Within r2SCANh, B24C4MgYb (#44) is found to have a volume per atom of 7.3 Å³ per atom.

K2NaP (#160) was studied in HSE06, where its computed band gap equals 1.05 eV.

Li4Te (#166) was studied in r2SCAN+rVV10, where its volume per atom equals 19.9 Å³ per atom.

O1-CoO2 (P-3m1) was studied in r2SCAN+U, where its E_f equals -0.83 eV per atom.

Within r2SCAN, CuHf (#129) is found to have a computed band gap of 0.00 eV.

Within r2SCAN, BaMg2Cd4 (I4/mmm) is found to have a volume per atom of 25.2 Å³ per atom.

Within r2SCAN, an indium monoantimonide(1 0 0) slab is found to have a surface energy σ of 0.57 J/m^2.

CuGe2O6Pb (#61) was studied in r2SCAN+U, where its shear modulus μ equals 42 GPa and its elastic modulus equals 111 GPa.

cadmium metatantalate (#31) was studied in r2SCANh, where its high-frequency dielectric constant ε_∞ equals 4.85, its lowest optical phonon frequency at Γ equals 48 cm^-1 and its maximum zone-center phonon frequency with LO-TO splitting equals 955 cm^-1.

Within perturbation theory (r2SCAN), Cu2HgSiTe4 (I-4) is found to have an ε_∞ (AMSET input) of 13.2.

Within r2SCAN, In2MoS2 (#194) is found to have a charge-current spin polarization P_j (majority spin positive) of 0.00 %, a lowest Drude plasma frequency in any crystal direction of 2.35 eV, a free-carrier plasma frequency along the direction where it is highest of 7.83 eV, a resistivity scaling figure of merit ρ_0 × λ of 14.9 10⁻¹⁶ Ω m², a minimum ρλ over the transport axes of 10.8 10⁻¹⁶ Ω m² and a resistivity scaling figure of merit ρ_0 × λ (worst axis) of 63.9 10⁻¹⁶ Ω m².

CoFe3Si4 (#144) was studied in r2SCAN, where its E_f equals -0.33 eV per atom.

cadmium germanium diarsenide (#33) was studied in DD-r2SCANH with spin-orbit coupling, where its smallest vertical gap relative to the band gap E_g, both from DD-r2SCANH equals 0.00 eV.

an Au2Cd2Cs(1 1 4) slab (#139) was studied in r2SCAN+rVV10, where its work function Φ equals 2.87 eV.

In the lab, Bi2Ge2Te5 (P-3m1) shows a formation enthalpy of -210 kJ/mol (powder, 298 K, EMF of concentration cells). Bi2Ge2Te5 (#164) was studied in r2SCAN, where its E_f equals -0.14 eV per atom.

In experiments on Bi2SnTe4 (R-3m), the density is 7.49 g/cm³ (trigonal, calculated from lattice parameters). Within r2SCAN+rVV10, Bi2SnTe4 (#166) is found to have a density ρ of 7.30 g/cc, an E_hull (compound itself excluded from the hull) of -4 meV per atom and a cohesive energy per atom of 2.91 eV per atom.